PbZnAs₂ (#160) by r²SCAN (remark: metallic, and in good metals electrons carry most of the heat; the lattice part leaves out scattering by electrons, so may be too high) → lowest zone-centre optic mode frequency (negative when imaginary) 38.66 cm-1, average lattice thermal conductivity at 300 K 11.72 W/m·K, 300 K lattice thermal conductivity (LTC) transverse to the c axis 13.92 W/m·K, mean κ_lat of the monoisotopic crystal at T = 300 K 11.85 W/m·K
Cd2AsP3 (C2) by PBEsol → formation energy from the elements -0.08 eV atom⁻¹
chalcopyrite silver aluminum sulfide, +2% uniaxial strain along [001] by PBEsol → calculated minimum direct band gap 1.795 eV; vs experiment: unstrained AgAlS2 (I-42d): band gap 3.13 eV (single crystal, room-temperature gap)
CaK₂Cl₄ (#12), -1% biaxial strain in the (010) plane by PBEsol → static k value 6.7